Computed values

GGA-PBE predicts that PbSnSTe (R3m) ((11-20)-plane biaxial strain: +1.2%) has a strain normal to the (11-20) plane of -0.860 %.
r²SCAN predicts that CuO (P42/mmc) (+1% uniaxial strain along [110]) has a volume of 10.7 Å³ per atom. Experiment gives unstrained CuO (C2/c) a volume of 10.11 Å³/atom (diffraction).
LDA gives GaAl<sub>3</sub>N<sub>4</sub> (Pm) ((010)-plane biaxial strain: -1%) an electron effective mass of 0.30 electron masses.
r²SCAN predicts that Cd<sub>3</sub>ZnO<sub>4</sub> (P-6m2) has a density of 6.630 g/cm³, a mean distance to the nearest neighbour of 2.184 Å, a lattice constant a of 3.814 Å, a lattice constant c of 9.279 Å and a mean distance from the Cd site to its 5 nearest neighbours of 2.272 Å.
GGA-PBE predicts that YScGaN<sub>3</sub> (P3m1) (in the YScInN<sub>3</sub> lattice) has a calculated band gap of 1.02 eV.
GFN1-xTB (tight binding) gives ZrSe<sub>2</sub> (P-3m1) (remark: doubtful: it relaxed to a cell whose proportions differ from the given one's by over 8%) a volume of 24.4 Å³ per atom.
GGA-PBE gives Nb<sub>3</sub>CN<sub>2</sub> (C2/m) a volume of 11.1 Å³ per atom.
PET-OMat-S (machine-learned potential) gives NiMo (P4/mmm) a volume of 13.1 Å³ per atom.
PET-OMat-S (machine-learned potential) gives RuPt (P-6m2) (+1.5% biaxial strain in the (11-20) plane) a volume of 14.9 Å³ per atom.
GGA-PBE predicts that anatase HfO<sub>2</sub> (I4<sub>1</sub>/amd) has a calculated band gap of 4.41 eV. In experiments on HfO2 (monoclinic, P21/c), the band gap is 5.7 eV.
PBE+D3(BJ) gives AuBr (P4<sub>2</sub>/ncm) (uniaxial strain ∥ [100]: -0.75%) a volume of 27.2 Å³ per atom. Measurements on unstrained AuBr (P42/ncm) find a volume of 28.02 Å³/atom (diffraction).
LDA+SOC gives InGaPSb (P3m1) (in the InGaAsSb lattice) a calculated band gap of 0.00 eV.
HSE gives NaLiV<sub>2</sub>O<sub>6</sub> (C2/c) a calculated band gap of 4.68 eV.
PET-OMat-S (machine-learned potential) predicts that MgZnO<sub>2</sub> (P3m1) has a volume of 12.3 Å³ per atom.
GGA-PBEsol predicts that MgCd2SeTe2 (P3m1) (remark: doubtful) has a static dielectric constant of 10.3.
mBJ predicts that Mg<sub>2</sub>HgPAs (P3m1) has a calculated smallest direct gap of 0.437 eV.
MACE-MPA-0 (machine-learned potential) gives Mn5S4Se (R3m) (remark: without LO-TO splitting) a highest zone-center phonon of 265 cm⁻¹.
PBE+D3(BJ) gives a free-standing 2D crystal of SnSSe (in-plane strain: -1.2%, biaxial) (remark: doubtful) an electron affinity of 4.98 eV.
GGA-PBEsol gives 21R-SiC (uniaxial strain ∥ [0001]: -0.75%) a lattice constant a of 3.083 Å, a lattice constant c of 52.50 Å, a density of 3.236 g/cm³, a mean distance to the nearest neighbour of 1.881 Å, a shortest distance from C to its first shell of neighbours of 1.879 Å and a longest distance from C to its first shell of neighbours of 1.886 Å. Experimentally, unstrained SiC (21R (ccchcch stacking), R3m) has a = 3.073, c = 52.78 Å (hexagonal axes). Experimentally, unstrained SiC (2H wurtzite, P63mc) has a density of 3.2 g/cm³ (single crystal, X-ray density, X-ray diffraction).
PET-OMat-S (machine-learned potential) predicts that HfZr<sub>3</sub>C<sub>3</sub>N (R3m) ((11-20)-plane biaxial strain: -0.8%) has an energy relative to the unstrained cell of 2.561 meV/atom and a mean in-plane stress, positive in tension of -4.051 GPa.
SevenNet-l3i5 (machine-learned potential) predicts that Rb3TiF7 (P4/mbm) (+0.5% biaxial strain in the (001) plane) has an energy relative to the unstrained cell of 0.088 meV/atom and a mean in-plane stress, positive in tension of 0.149 GPa.
GGA-PBE gives Ti<sub>3</sub>V<sub>2</sub>CN<sub>4</sub> (R3m) a density of states within about 0.2 eV of the Fermi level of 0.490 states/eV per atom.
GGA-PBEsol predicts that a sheet of WSeTe (-2.4% biaxial strain in its plane) has a calculated band gap of 1.18 eV.
PBEsol+D3 gives MgB2I8 (P-3m1) an electron effective mass of 0.38 electron masses.